Relaxed structures from a DFT study of Re on Hf's site in HfO2 (Pca21)

They can include metastable forms and reference structures, such as a clean host or a free molecule. Learned potentials proposed many of the starting structures, and made any amorphous part.

A periodic cell (Hf31O64Re, charge -4, net moment 1 μB), relaxed in DD-RSH-CAM:
96
Lattice="10.4923 0 0 5.2462 -10.0601 0 5.2462 0 -10.1175" pbc="T T T"
Hf 13.289 -6.18 -10.086
Hf 18.529 -6.191 -10.093
Hf 15.918 -3.832 -10.098
Hf 8.05 -1.169 -10.085
Hf 13.293 -1.184 -10.094
O 19.67 -9.96 -8.857
O 14.537 -9.898 -8.894
O 11.842 -0.226 -8.91
O 11.878 -5.24 -8.826
O 17.128 -5.226 -8.819
O 14.523 -4.859 -8.845
O 9.252 -4.827 -8.836
O 6.728 -0.286 -8.747
O 16.429 -7.909 -8.367
O 8.546 -7.179 -8.292
O 13.801 -7.203 -8.295
O 5.939 -2.867 -8.302
O 11.196 -2.881 -8.315
O 8.599 -2.222 -8.271
O 13.827 -2.243 -8.327
O 11.155 -7.922 -7.769
Hf 18.227 -8.931 -7.706
Hf 5.093 -1.104 -7.656
Hf 12.876 -8.891 -7.592
Hf 15.562 -6.23 -7.594
Hf 12.926 -3.871 -7.563
Hf 10.307 -1.192 -7.617
Hf 10.245 -6.225 -7.488
Hf 7.68 -3.878 -7.539
O 9.097 -9.857 -6.361
O 14.334 -9.903 -6.39
O 11.736 -0.216 -6.397
O 6.383 -5.213 -6.289
O 11.674 -5.219 -6.276
O 9.009 -4.87 -6.271
O 14.298 -4.86 -6.331
O 6.46 -0.211 -6.285
O 17.678 -7.905 -5.987
O 15 -7.228 -5.856
O 12.406 -2.86 -5.779
O 7.157 -2.839 -5.78
O 4.53 -2.174 -5.809
O 9.795 -2.177 -5.784
O 12.499 -7.955 -5.573
O 9.731 -7.153 -5.608
Hf 15.959 -8.883 -5.166
Hf 10.673 -8.864 -5.09
Hf 13.32 -1.159 -5.077
Hf 8.044 -1.149 -5.075
Hf 13.309 -6.195 -5.029
Hf 5.406 -3.834 -5.016
Hf 10.645 -3.847 -5.002
Hf 7.896 -6.336 -4.907
O 9.336 -9.929 -3.878
O 14.521 -9.809 -3.887
O 11.887 -0.131 -3.879
O 6.224 -7.532 -3.779
O 11.919 -5.213 -3.767
O 6.726 -5.039 -3.788
O 14.533 -4.851 -3.806
O 9.307 -4.84 -3.751
O 6.673 -0.178 -3.795
O 3.33 -2.175 -3.269
O 8.595 -2.146 -3.291
O 11.175 -7.898 -3.207
O 13.845 -7.178 -3.223
O 5.956 -2.792 -3.24
O 11.227 -2.83 -3.247
O 8.575 -7.169 -3.111
Hf 12.937 -8.873 -2.57
Hf 10.316 -6.201 -2.502
Hf 7.732 -3.8 -2.514
Hf 12.955 -3.845 -2.511
Hf 5.059 -1.125 -2.537
Hf 10.331 -1.042 -2.522
Hf 7.502 -8.843 -2.434
Hf 5.108 -6.376 -2.425
O 14.198 -9.943 -1.32
O 9.099 -9.832 -1.295
O 6.486 -5.238 -1.257
O 3.853 -4.822 -1.268
O 1.396 -0.457 -1.277
O 6.439 -0.175 -1.294
O 11.706 -5.216 -1.25
O 9.094 -4.815 -1.246
Re 5.439 -8.819 -0.942
O 12.42 -7.888 -0.732
O 9.808 -7.154 -0.671
O 1.962 -2.939 -0.651
O 7.142 -2.876 -0.708
O 4.544 -2.175 -0.72
O 9.784 -2.179 -0.736
O 7.211 -7.887 -0.556
O 4.508 -7.078 -0.605
Hf 10.641 -8.892 -0.044
Hf 5.397 -3.889 -0.005

A periodic cell (Hf31O64Re, charge -5), relaxed in DD-RSH-CAM with forces of up to 0.45 eV/Å left:
96
Lattice="10.4923 0 0 5.2462 -10.0601 0 5.2462 0 -10.1175" pbc="T T T"
Hf 13.282 -6.204 -10.095
Hf 18.522 -6.178 -10.074
Hf 15.916 -3.846 -10.11
Hf 8.045 -1.169 -10.104
Hf 13.27 -1.209 -10.089
O 19.661 -9.959 -8.868
O 14.534 -9.898 -8.905
O 14.515 -4.857 -8.858
O 11.839 -0.227 -8.905
O 11.868 -5.242 -8.839
O 17.117 -5.219 -8.817
O 9.24 -4.805 -8.831
O 6.718 -0.292 -8.76
O 16.421 -7.915 -8.362
O 13.798 -7.186 -8.273
O 5.929 -2.868 -8.305
O 11.195 -2.878 -8.337
O 8.59 -2.206 -8.274
O 13.822 -2.237 -8.317
O 8.512 -7.151 -8.235
O 11.14 -7.926 -7.762
Hf 18.224 -8.932 -7.701
Hf 5.09 -1.097 -7.66
Hf 12.868 -8.888 -7.616
Hf 15.56 -6.222 -7.597
Hf 12.918 -3.872 -7.577
Hf 10.304 -1.193 -7.625
Hf 10.237 -6.224 -7.498
Hf 7.674 -3.865 -7.537
O 9.097 -9.853 -6.369
O 14.332 -9.892 -6.404
O 14.297 -4.86 -6.363
O 11.733 -0.213 -6.4
O 6.38 -5.203 -6.302
O 11.668 -5.203 -6.291
O 9.008 -4.865 -6.273
O 6.463 -0.199 -6.29
O 17.682 -7.908 -5.975
O 15.016 -7.21 -5.843
O 12.411 -2.857 -5.786
O 7.159 -2.821 -5.796
O 4.535 -2.166 -5.81
O 9.802 -2.171 -5.799
O 12.513 -7.937 -5.592
O 9.746 -7.146 -5.592
Hf 15.963 -8.884 -5.168
Hf 10.708 -8.852 -5.072
Hf 13.329 -1.151 -5.071
Hf 8.045 -1.136 -5.075
Hf 13.308 -6.166 -5.043
Hf 5.404 -3.833 -5.012
Hf 10.64 -3.84 -5.002
Hf 7.903 -6.335 -4.903
O 9.38 -9.941 -3.901
O 14.54 -9.827 -3.908
O 14.465 -4.749 -3.853
O 11.906 -0.12 -3.885
O 6.228 -7.535 -3.772
O 11.898 -5.211 -3.781
O 6.754 -5.008 -3.837
O 9.316 -4.851 -3.756
O 6.719 -0.163 -3.785
O 11.235 -2.835 -3.253
O 8.608 -2.173 -3.314
O 3.322 -2.142 -3.25
O 11.198 -7.899 -3.192
O 13.809 -7.103 -3.24
O 5.959 -2.785 -3.243
O 8.565 -7.162 -3.091
Hf 13.035 -8.848 -2.526
Hf 10.326 -6.21 -2.51
Hf 12.971 -3.852 -2.535
Hf 7.737 -3.819 -2.53
Hf 5.077 -1.11 -2.541
Hf 10.331 -1.044 -2.505
Hf 7.453 -8.833 -2.404
Hf 5.083 -6.545 -2.332
O 14.164 -10.034 -1.333
O 9.101 -9.84 -1.301
O 6.495 -5.276 -1.279
O 11.713 -5.223 -1.258
O 3.848 -4.849 -1.275
O 9.097 -4.826 -1.257
O 1.392 -0.454 -1.295
O 6.429 -0.176 -1.279
Re 5.383 -8.82 -0.977
O 12.45 -7.895 -0.705
O 9.824 -7.153 -0.665
O 7.138 -2.902 -0.718
O 4.542 -2.188 -0.723
O 9.781 -2.202 -0.727
O 1.965 -2.946 -0.649
O 7.232 -7.939 -0.462
O 4.525 -7.047 -0.435
Hf 10.639 -8.9 -0.05
Hf 5.392 -3.919 -0.034
